Calculated properties

We ran optB88-vdW on Cs2SrZn2Se2S2 (C2/m) and found that its enthalpy of formation is -1.37 eV/atom.
When monoclinic ordered Rb₀.₅Cs₀.₅AgAuP (C2, No. 5) is calculated with r2SCAN, the ρ is 5.739 g cm⁻³, the mean distance to the closest neighbouring atom is 2.691 Å, the cell length a is 8.427 Å, the cell length b is 8.297 Å, the unit cell dimension c is 8.288 Å and the conventional unit-cell parameter β is 117.3 °.
When trigonal MgCd₄ZnS₆ (P3m1, No. 156) is calculated with GLLB-SC, the harmonic mean of the directional hole effective masses is 0.544 m_e.
When orthorhombic GaAl₂As₂Sb (Imm2, No. 44) ((010)-plane biaxial strain: +1.2%) is calculated with r2SCAN (remark: without LO-TO splitting), the top zone-centre optical mode is 347 1/cm.
We ran MACE-MPA-0 (machine-learned potential) on Ir2CuAl (Fm-3m) and found that its V/N is 13.4 Å³ per atom.
We ran PBEsol on orthorhombic AgCu₂PS₄ (Pmn2₁, No. 31) (under uniaxial strain of +2.4% in the [010] direction, other dimensions fixed) and found that its E_strain is 3.714 meV atom⁻¹ and its uniaxial normal stress (compression negative) is 2.729 GPa.
We ran evGW@r2SCAN on Be2PN3 (Cmc21) and found that its theoretical energy band gap is 7.18 eV.
We ran PBEsol on Y2LuAlO6 (R-3) and found that its CBM effective mass is 0.53 m_e.
When Hf2Ti2N3 (Imm2) is calculated with OFR2 (remark: doubtful: it includes the strain energy of another functional's geometry), the enthalpy of formation is -1.71 eV/atom.
We ran r2SCAN on PdPt2Bi2 (R-3m) and found that its V/N is 21.4 Å³ per atom.
We ran DD-r2SCANH on monoclinic barium sulfite (P2₁/m, No. 11) (keeping the BaSeO₃ lattice) and found that its theoretical Eg (direct) is 7.606 eV.
When rhombohedral Rb₂KAu₃Bi₂ (R3̄m, No. 166) is calculated with r2SCAN, the K0 is 18 GPa.
We ran r2SCAN on trigonal CsK₂I₃ (P3̄m1, No. 164) (keeping the RbK₂I₃ lattice) (remark: without LO-TO splitting) and found that its top zone-centre optical mode is 132 1/cm.
When orthorhombic Hf₃TaC₄ (Pmmm, No. 47) is calculated with LAK (remark: doubtful: it includes the strain energy of another functional's geometry), the enthalpy of formation is -1.01 eV/atom.
We ran HISS on MnP-type NiSi (Pnma) (+0.75% uniaxial strain along [010]) and found that its D(E) averaged from about 0.2 eV below to about 0.2 eV above EF is 0.165 states/eV per atom, its E_strain is 0.360 meV atom⁻¹ and its uniaxial normal stress (compression negative) is 1.222 GPa.
We ran revTPSS on tetragonal RuSn₂ (I4/mcm, No. 140) ((100)-plane biaxial strain: -1.6%) and found that its D(E) averaged from about 0.2 eV below to about 0.2 eV above EF is 0.653 states/eV per atom.
We ran N12 on hexagonal close-packed ruthenium (+3% strain applied along the [0001] axis) (remark: without LO-TO splitting) and found that its top zone-centre optical mode is 214 1/cm.
When NaLi2P (Fm-3m) is calculated with AM05, the CBM effective mass is 0.31 m_e.
When orthorhombic PtIr (Pmmn, No. 59) is calculated with r2SCAN (remark: without LO-TO splitting), the top zone-centre optical mode is 195 1/cm.
In experiments on CsBr (Pm-3m), the highest zone-centre phonon is 76.39 cm⁻¹ (measured phonon dispersion). When rhombohedral cesium bromide (R3m, No. 160) is calculated with r2SCAN (remark: without LO-TO splitting), the top zone-centre optical mode is 89 1/cm.
We ran rVV10 on HfSnSe4 (C2/m) and found that its theoretical energy band gap is 0.00 eV.
When Sc2InO (R-3m) is calculated with r2SCAN, the enthalpy of formation is -1.84 eV/atom.
When trigonal SrAg₂Te₂ (P3̄m1, No. 164) is calculated with PBEsol (remark: doubtful: the cell is unstable against strain in DFT), the second-order elastic constant C11 is 71.02 GPa, the second-order elastic constant C12 is 38.81 GPa, the second-order elastic constant C13 is 34.10 GPa, the second-order elastic constant C33 is 68.84 GPa and the second-order elastic constant C44 is -18.94 GPa.
When Mg2InSbO6 (R3) is calculated with r2SCAN, the V/N is 11.2 Å³ per atom.
We ran BEEF-vdW on orthorhombic MgPt₂In (Pmm2, No. 25) and found that its enthalpy of formation is -0.63 eV/atom.
We ran HSE06 on rhombohedral Nb₃Mo₃PtAl (R3, No. 146) and found that its theoretical energy band gap is 0.00 eV.
When Li2LaScTe4 (P2/m) is calculated with HISS, the theoretical energy band gap is 1.77 eV.
When tetragonal Zr₂Co₂BiSb (P4̄m2, No. 115) ((2+2) SL) is calculated with PBEsol, the average lattice thermal conductivity at 300 K is 13.93 W/mK, the κ_lat ⊥ c at 300 K is 15.67 W/mK, the phonon thermal conductivity along the c-axis at 300 K is 10.45 W/mK and the κl,avg (300 K, no isotope scattering) is 14.23 W/mK.
When cubic CaYAgIn (F4̄3m, No. 216) is calculated with r2SCAN, the electron-phonon resistivity at 300 K is 31.9 μΩ cm.
When unstrained PtS (P42/mmc) is measured, the band gap is 1.4 eV (powder, diffuse reflectance). We ran PBEsol on PtS (P42/mmc) (-0.8% biaxial strain in the (110) plane) and found that its theoretical Eg (direct) is 0.476 eV.
We ran HSE06 on cubic Zn₃Al (Pm3̄m, No. 221) (remark: without LO-TO splitting) and found that its top zone-centre optical mode is 223 1/cm.
When hexagonal ZrNb₅N₆ (P6̄m2, No. 187) is calculated with PBEsol, the V/N is 10.6 Å³ per atom.